Computed values

* La₂GaAlO₆ [P4/mmm, no. 123]: PBE (remark: doubtful) orientationally averaged effective hole mass (harmonic average) 1.030 m₀
* Zn5S3Se2 [R3m]: PBE0 theoretical band gap 3.34 eV
* PtGe [P63/mmc]: SevenNet-0 (machine-learned potential) atomic volume 17.9 Å³/atom; vs experimental value: PtGe (Pnma): volume = 16.08 Å³/atom (diffraction)
* y-Y₂Si₂O₇: LDA (remark: doubtful: it includes the strain energy of another functional's geometry) energy difference ΔE with respect to the C2/m phase 5.92 meV/atom
* InGa₃P₂Sb₂ [R3m, no. 160]: PET-MAD-S 1.6 (machine-learned potential) arithmetic mean of the Voigt and Reuss shear moduli 32.91 GPa, Hill-averaged Young's modulus 83.14 GPa, stiffness matrix element C11 105.8 GPa, stiffness matrix element C12 36.46 GPa, stiffness matrix element C13 30.59 GPa, stiffness matrix element C33 119.6 GPa
* RhCo₂Ni [Pmm2, no. 25]: vdW-DF-C09 magnetic moment 1.16 Bohr magnetons per atom
* Cd₄S₂SeTe [Pm, no. 6]: PBE+D3(BJ) (remark: doubtful: the gap is so narrow that the bands may be inverted) electron band mass 0.07 m₀
* Mg₄CuSe₅ [I4/mmm, no. 139]: SevenNet-0 (machine-learned potential) arithmetic mean of the Voigt and Reuss shear moduli 28.48 GPa, Hill-averaged Young's modulus 73.90 GPa, stiffness matrix element C11 97.52 GPa, stiffness matrix element C12 39.75 GPa, stiffness matrix element C13 42.91 GPa, stiffness matrix element C33 101.6 GPa
* TaVCo4 [F-43m], -1.2% uniaxial strain along [001]: PBEsol theoretical band gap 0.00 eV
* nevskite (BiSe) [P-3m1]: PBE0 theoretical direct band gap 0.757 eV
* ZnSiN₂ [P3m1, no. 156], -0.75% isotropic strain within the (0001) plane: vdW-DF-cx min. optical phonon freq. at Γ (imag. as negative) 161.1 cm-1
* Ba₂FeTeO₆ [Fm-3m, no. 225]: PET-OMat-S (machine-learned potential) atomic volume 14.2 Å³/atom